Calculations on Hf12AsS20Se3 (#146) with r²SCAN+D3(BJ) yield a maximum site-projected spin moment of 0.276 μB. Calculations on FePbGeTaO6 (#216) with r2SCAN yield a maximum site-projected spin moment of 4.140 μB. With r2SCAN, we obtain for O'3-NiNaO2 (100) (#12) (5.0-Å-thick slab) a maximum site-projected spin moment of 0.632 μB. Calculations on Sb substituting for W in 2H-WSe2 (#194) (substituted fraction x = 1/8) with HSE06 yield a maximum site-projected spin moment of 0.254 μB. Calculations on Fe2CdSb2P6O24 (#148) with PBE+U yield a maximum site-projected spin moment of 4.209 μB. With PBE+U, we obtain for rutile-type VF2 a maximum site-projected spin moment of 2.667 μB. Calculations on orthorhombic ScGdO3 with RPBE+U yield a maximum site-projected spin moment of 6.836 μB. Calculations on Pb2Bi2Fe2ZrTiO12 (C2) with r2SCAN (remark: not the ground state) yield a maximum site-projected spin moment of 4.039 μB. With HSE06, we obtain for a neutral Se vacancy defect in rock salt PbSe (supercell of 32 atoms) a maximum site-projected spin moment of 0.000 μB. With r2SCAN, we obtain for a neutral P interstitial in GaAl2PAs2 (P3m1) (24-atom cell) a maximum site-projected spin moment of 0.159 μB. Calculations on a nanosheet of Cr3InO4Cl4 with LDA yield a maximum site-projected spin moment of 2.873 μB. With PBE, we obtain for VCsAs2Te7 (#5) a maximum site-projected spin moment of 1.760 μB. Calculations on Cl substituting for O (site 2 of 2) in Co4CaO8 (#166) (substituted fraction x = 1/16) with PBE yield a maximum site-projected spin moment of 0.405 μB. Calculations on CrSiTe3 (#148) with LDA yield a maximum site-projected spin moment of 3.458 μB. Experiment gives it an ordered moment of 2.8 μB (rhombohedral van der Waals layered, single crystal, for Cr, 2 K, isothermal magnetization). Calculations on Cr2CdSe4 spinel with PBEsol yield a maximum site-projected spin moment of 2.950 μB. With r²SCAN+rVV10, we obtain for Cr2F5 (C2/c) a maximum site-projected spin moment of 3.038 μB. As measured, it has an ordered moment of 2.66 μB (for Cr, 2 K, neutron powder diffraction). With r2SCAN, we obtain for neutral As on the In site in ordered InSb0.75As0.25 (#215) (supercell of 32 atoms) a maximum site-projected spin moment of 0.000 μB. Calculations on Ga substituting for Pb in beta-PbO (Pbcm) (1 in 16) with rVV10 (remark: doubtful: the result may have an error that comes from the set-up or the analysis) yield a maximum site-projected spin moment of 0.088 μB. With r2SCAN, we obtain for CoLiF4 (010) (#14) (4.8-Å-thick slab) (remark: not the ground state) a maximum site-projected spin moment of 2.945 μB. Calculations on NiPO3 (#12) with LDA (remark: not the ground state) yield a maximum site-projected spin moment of 1.506 μB. With PBE, we obtain for a film, in (001) orientation, of LaSe (t ≈ 9 Å, outermost La atoms replaced with Gd) a maximum site-projected spin moment of 6.630 μB. Calculations on Pt substituting for Cu in L10 CuNi (#123) (substituted fraction x = 1/16) with PBE yield a maximum site-projected spin moment of 0.178 μB. Calculations on a nanosheet of Bi2MnTe4 (#166) (layer count 2) with rSCAN yield a maximum site-projected spin moment of 4.332 μB. With r2SCAN, we obtain for Pb substituting for Ag in Mo2BiAgO8 (#82) (substituted fraction x = 1/4) a maximum site-projected spin moment of 0.083 μB.